Calculated properties

orthorhombic copper metagermanate; HSE06+D3(BJ) (remark: not the ground state); calculated widest DOS gap near the Fermi level E$_{F}$ 3.352 eV; calculated E$_{LUMO}$ − E$_{HOMO}$ 3.352 eV; largest atomic spin magnetic moment 0.775 Bohr magnetons; vs lab value: optical gap 3.5 eV (roughly, at an unstated temperature, from the absorption edge)
Ga$_{2}$Al$_{5}$P$_{7}$ (Imm2); HSE06; calculated widest DOS gap near the Fermi level E$_{F}$ 2.199 eV; calculated E$_{LUMO}$ − E$_{HOMO}$ 2.199 eV